Calculated properties

| Compound | Space group | System | Functional | Theoretical band gap E_g [eV] | experiment |
|---|---|---|---|---|---|
| lanthanum sesquioxide (La2O3) | P6_3mc | - | HSE06 | 5.16 | La2O3 (P-3m1): band gap = 6.0 eV (approximate) |
| ordered Hf0.5Ti0.5F3 | Fm-3m | - | HSE06 | 2.45 | - |
| magnesium metavanadate (MgV2O6) | C2/m | - | HSE06 | 4.21 | - |
| RbGdZnSe3 | Cmcm | - | r2SCAN+rVV10 | 2.55 | - |
| Mn2AsTe | I-42d | - | r2SCAN | 0.00 | - |
| BaSrC3 | P2_1/m | - | HSE06 | 0.79 | - |
| BaBi2O6 | P6_3/mcm | - | HSE06 | 2.83 | BaBi2O6 (P-31m): optical gap = 2.6 eV (diffuse reflectance) |
| Os4ZnSi3 | P4/mmm | - | r2SCAN | 0.00 | - |
| Ge4As2Te7 | R3m | - | HSE06 | 0.31 | - |
| NbPdAs8 | P-31c | - | r2SCAN+rVV10 | 0.00 | - |
| eta-Ti4Cu2O | - | - | r2SCAN | 0.00 | - |
| Sc29S35 | R-3 | - | r2SCAN | 0.00 | - |
| zinc pyroarsenate (Zn2As2O7) | P2_1/c | - | DD-r2SCANH with spin-orbit coupling | 5.40 | - |
| Pd16In8Ga8H | Amm2 | spin-restricted | r2SCAN | 0.00 | - |
| ZnBeAlPN4 | Pc | - | r2SCAN | 4.80 | - |
| Sr16PdSn7O32 | P2/m | - | G0W0 with spin-orbit coupling | 3.85 | - |
| InZr3N2 | P6_3/mmc | - | HSE06 | 0.00 | - |
| Na2ZnSiSe3S | P1 | - | HSE06 | 3.51 | - |
| Li2Pd4GeSi | P4/mmm | - | r2SCAN+rVV10 | 0.00 | - |
| Si2Te2SeS | C2 | - | HSE06 | 2.10 | - |
| Ba3MoO6 | P2_1/c | - | r2SCAN | 2.56 | - |
| W3Te2S4 | C2/c | - | r2SCAN+rVV10 | 1.01 | - |
| ordered W0.75Mo0.25S2 | P-6m2 | - | HSE06 | 1.31 | W0.75Mo0.25S2 (alloy, P63/mmc): optical gap = 1.9 eV (1 layer, reflectance contrast at room temperature) |
| Ge2O3 | R-3 | - | HSE06 | 4.16 | - |